{"compound": "Mn2Fe3AlS8", "space_group": "R-3m", "method": "DFT (PBEsol)", "net magnetic moment [μB/atom]": 0.50}
{"compound": "double perovskite LiLa2OsO6", "method": "PBEsol+SOC", "net magnetic moment [μB/atom]": 0.27}
{"compound": "Co3Si (cobalt silicide)", "space_group": "Cmcm", "method": "r2SCAN meta-GGA", "net magnetic moment [μB/atom]": 0.86}
{"compound": "Mn3P (manganese phosphide)", "space_group": "I-4", "method": "HSE06 hybrid DFT", "net magnetic moment [μB/atom]": 2.26}
{"compound": "Y-Fe-Zn compound Y4FeZn3", "space_group": "P4/mmm", "method": "r2SCAN meta-GGA", "net magnetic moment [μB/atom]": 0.19}
{"compound": "VBr3 (vanadium bromide)", "system": "2D form, on the lattice of VCl3", "method": "DFT (PBEsol)", "net magnetic moment [μB/atom]": 0.50}
{"compound": "hcp Ni", "space_group": "P63/mmc", "system": "+0.75% shear strain between [0001] and [1-100]", "method": "r2SCAN meta-GGA", "net magnetic moment [μB/atom]": 0.70, "measured": "unstrained Ni (fcc, Fm-3m): saturation moment per atom = 0.62 μB"}
{"compound": "HoKSe2 (holmium potassium selenide)", "space_group": "R-3m", "method": "HISS", "net magnetic moment [μB/atom]": 1.00}
{"compound": "Fe-Al compound Fe5Al", "space_group": "C2/m", "system": "spins ferromagnetic", "method": "DFT-LDA", "net magnetic moment [μB/atom]": 1.54}
{"compound": "MnCrB8", "space_group": "P2/m", "method": "DFT-LDA", "net magnetic moment [μB/atom]": 0.04}
{"compound": "Rh-Co-Ga compound RhCo4Ga5", "space_group": "P4/mmm", "system": "-1% uniaxial strain along [001]", "method": "DFT (PBEsol)", "net magnetic moment [μB/atom]": 0.08}
{"compound": "Pb2RuTaO6 (lead ruthenium tantalum oxide)", "space_group": "P4/mmm", "system": "-1% biaxial strain in the (110) plane", "method": "AM05", "net magnetic moment [μB/atom]": 0.07}
{"compound": "C14H10Cl4FeO2S7", "space_group": "P-1", "system": "at 4 GPa", "method": "HSE06+D3(BJ)", "net magnetic moment [μB/atom]": 0.13}
{"compound": "MnRhCoGe (manganese rhodium cobalt germanide)", "space_group": "F-43m", "system": "-1% uniaxial strain along [111]", "method": "AM05", "net magnetic moment [μB/atom]": 1.25, "measured": "MnRhCoGe (LiMgPdSn-type (Y-type) cubic Heusler, F-43m): saturation moment per atom = 1.225 μB (5 K, vibrating sample magnetometry up to 50 kOe)"}
{"compound": "FeOF", "space_group": "P41212", "method": "DFT-LDA", "remark": "not the ground state", "net magnetic moment [μB/atom]": 1.51}
{"compound": "Co-Pd-Pt compound CoPd3Pt3", "space_group": "R3m", "system": "spins ferromagnetic", "method": "DFT (PBEsol)", "net magnetic moment [μB/atom]": 0.44}
{"compound": "KVSe2O8", "space_group": "C2/m", "method": "DFT (PBEsol)", "net magnetic moment [μB/atom]": 0.17}
{"compound": "Ba2CuFeO3S", "space_group": "P4/nmm", "system": "on the lattice of Sr2CuFeO3S", "method": "DFT (PBEsol)", "net magnetic moment [μB/atom]": 0.53}
{"compound": "PNi2GaO6", "space_group": "R3", "method": "HSE06 hybrid DFT", "net magnetic moment [μB/atom]": 0.00}
{"compound": "LaCrO4 (lanthanum chromium oxide)", "space_group": "C2/c", "method": "vdW-DF2", "net magnetic moment [μB/atom]": 0.17}
{"compound": "Sc4FeCo", "space_group": "P4/mmm", "method": "OFR2", "net magnetic moment [μB/atom]": 0.13}
{"compound": "Mn-Pd compound MnPd", "space_group": "P4/mmm", "method": "DFT (PBEsol)", "remark": "not the ground state", "net magnetic moment [μB/atom]": 2.16}
{"compound": "MoCo3Si2 (molybdenum cobalt silicide)", "space_group": "P4/mmm", "system": "on the lattice of MoRu3Si2", "method": "r2SCAN meta-GGA", "net magnetic moment [μB/atom]": 0.46}
{"compound": "Cr-Pt compound CrPt5", "space_group": "Pm", "system": "+2.4% uniaxial strain along [010], other dimensions held", "method": "HSE03", "net magnetic moment [μB/atom]": 0.00}